First-principles data

Calculations on monoclinic BaCO3 (P21/m) with DFT (PBEsol) yield a calculated smallest direct gap of 4.593 eV.
Calculations on tetragonal Fe<sub>2</sub>CdSiP (I4mm) with DFT (r2SCAN) (remark: doubtful: the average over energy may be far from the value at the Fermi level itself, and can even change the other way) yield a density of electronic states g(E) within roughly 0.2 eV on either side of the Fermi level of 0.792 states/eV per atom.
With hybrid DFT (HSE06), we obtain for triclinic Ga<sub>2</sub>CuLiSe<sub>3</sub>S (P1) an atomic volume of 22 A^3/atom.
With hybrid DFT (HSE06), we obtain for orthorhombic CaCu<sub>2</sub>GeS<sub>2</sub>Te<sub>2</sub> (Fmm2) an E<sub>form</sub> of -0.7 eV/atom.
With r2SCAN+D3(BJ)-ATM, we obtain for monoclinic Pt<sub>2</sub>TaS<sub>5</sub>Te (Cm) an atomic volume of 21 A^3/atom.
With DFT (r2SCAN), we obtain for tetragonal Mg<sub>2</sub>Ba<sub>2</sub>P<sub>2</sub>O (I4/mmm) a CBM effective mass of 0.25 m_0.
Calculations on tetragonal CuLiAuPSe<sub>4</sub> (I-4) (+0.5% uniaxial strain along [001]) with MGGAC yield a calculated smallest direct gap of 1.349 eV.
With evGW@r2SCAN, we obtain for rhombohedral BaSbO<sub>3</sub> (R-3) (-0.75% biaxial strain in the (11-20) plane) a calculated smallest direct gap of 3.192 eV. When unstrained BaSbO3 (breathing-distorted cubic perovskite, Fm-3m) is measured, the smallest direct gap is 2.54 eV (powder, 300 K, diffuse reflectance spectroscopy).
With DFT (r2SCAN), we obtain for trigonal GaZnCsF<sub>6</sub> (P312) (on the lattice of CsZnAlF6) (remark: without LO-TO splitting) a highest Γ-point phonon frequency of 530 cm^-1.
Calculations on tetragonal Zn<sub>2</sub>AuSrGe (I4mm) (on the lattice of CaAuZn2Ge) with vdW-DF-C09 yield a density of electronic states g(E) within roughly 0.2 eV on either side of the Fermi level of 0.318 states/eV per atom.
Calculations on trigonal AlIn<sub>5</sub>Sb<sub>6</sub> (P3m1) with hybrid DFT (HSE06) yield an E<sub>form</sub> of -0.2 eV/atom.
Calculations on monoclinic CuAgSr<sub>2</sub>S<sub>4</sub> (C2/m) with DFT (PBEsol) yield a compression modulus of 51 GPa.
Calculations on rhombohedral ZnPbS<sub>2</sub> (R-3m) with MS2 yield a calculated bandgap of 0.3 eV.
Calculations on orthorhombic NiIrW<sub>2</sub> (Pmm2) with PBEsol+DMFT yield a largest local d moment surviving at long times in the paramagnet of 0.079 μ_B, a largest instantaneous d-shell moment m<sub>inst</sub> of 1.060 μ_B and a quasiparticle mass enhancement factor m*/m<sub>b</sub> of 1.110.
With DFT (r2SCAN), we obtain for tetragonal W<sub>5</sub>Nb<sub>3</sub> (P4/mmm) a bulk resistivity at room temperature of 6 uOhm cm.
With PBEsol on HSE06 bands + spin-orbit coupling, we obtain for trigonal ordered AlAs<sub>0.5</sub>Sb<sub>0.5</sub> (P3m1) (+1% biaxial strain in the (0001) plane) a direction-averaged μ<sub>e</sub> at room temperature of 3037 cm² V⁻¹ s⁻¹, an average electron mobility in the strained plane at room temperature of 3228 cm² V⁻¹ s⁻¹, a 300 K electron mobility, perpendicular to the plane of strain of 2654 cm² V⁻¹ s⁻¹, a p-type carrier mobility at room temperature (orientational average) of 620.9 cm² V⁻¹ s⁻¹, a μ<sub>h</sub> (strain-plane average, 300 K) of 843.9 cm² V⁻¹ s⁻¹ and an out-of-plane hole mobility at room temperature (normal to the strain plane) of 175.0 cm² V⁻¹ s⁻¹.
Calculations on trigonal Ga<sub>3</sub>In<sub>3</sub>S<sub>3</sub>Te<sub>2</sub>Se (P31m) with HSE06+D3(BJ) yield a calculated bandgap of 1.0 eV.
Calculations on trigonal ZnBeMgTe<sub>3</sub> (P3m1) with DFT (PBEsol) yield a calculated smallest direct gap of 1.827 eV.
With DFT-LDA, we obtain for AuI (F-43m) a calculated bandgap of 0.0 eV.
Calculations on BaSrSnS4 (Ama2) with hybrid DFT (HSE06) yield a ρ<sub>calc</sub> of 3.843 g/cm^3, a mean nearest-neighbour (NN) spacing of 2.576 Å, a unit-cell edge length a of 9.916 Å, a lattice parameter b of 10.71 Å, a c lattice constant of 7.681 Å and an average nearest-neighbor distance around Sr (CN = 7) of 3.155 Å.
Calculations on monoclinic Sc<sub>4</sub>S<sub>3</sub>O<sub>3</sub> (C2) with DFT (PBEsol) yield a lowest zone-center optical phonon frequency (negative if imaginary) of 53.85 cm^-1.
Calculations on hexagonal Sr<sub>3</sub>BPO<sub>3</sub> (P6<sub>3</sub>/mmc) with DFT (PBEsol) yield a static k value of 13.
With r2SCAN+D3(BJ), we obtain for monoclinic AgSr<sub>6</sub>N (C2/m) an E<sub>form</sub> of -0.3 eV/atom.
Calculations on trigonal Rb<sub>3</sub>ClI<sub>2</sub> (P-3m1) with PBEsol+D3 yield an atomic volume of 43 A^3/atom.
Calculations on tetragonal CuZr<sub>2</sub>Hf (P4/mmm) with HISS yield a density of electronic states g(E) within roughly 0.4 eV on either side of the Fermi level of 0.654 states/eV per atom.
Calculations on rhombohedral BiNa<sub>2</sub>LiCl<sub>6</sub> (R3) with DFT (PBEsol) yield a static k value of 13.
With r2SCAN+rVV10, we obtain for CsAuCaTe2 (Cmme) a harmonic average of the effective mass of holes over crystal directions of 0.899 m_0.
Calculations on monoclinic Mg<sub>2</sub>Sb<sub>2</sub>O<sub>7</sub> (C2/m) with DFT (r2SCAN) yield an E<sub>form</sub> of -2.0 eV/atom.
Calculations on monoclinic NaK<sub>2</sub>RbBr<sub>4</sub> (P2/m) (-1.5% biaxial strain in the (001) plane) with optPBE-vdW yield an atomic volume of 35 A^3/atom.
With DFT (r2SCAN), we obtain for tetragonal Al<sub>2</sub>InP<sub>2</sub>As (I-4m2) (-3.6% uniaxial strain along [110]) a total energy per atom referenced to zero strain of 6.958 meV per atom and a tension-positive uniaxial stress of -2.571 GPa.
With DFT (r2SCAN), we obtain for post-perovskite SnCaO<sub>3</sub> a static k value of 13. In experiments on SnCaO3 (perovskite, Pnma), the static permittivity is 14 (ceramic, 293 K, at 1 MHz).
Calculations on tetragonal CuZrMg<sub>2</sub> (P4/mmm) with DFT (PBEsol) yield an elastic tensor component C<sub>13</sub> of 55.95 GPa, an elastic tensor component C<sub>33</sub> of 105.2 GPa, an elastic tensor component C<sub>44</sub> of 62.74 GPa, a direction-averaged Drude plasma frequency of 5.466 eV, an ab-plane unscreened plasma frequency of 6.035 eV and a Drude ħω_p (c-axis component) of 4.100 eV.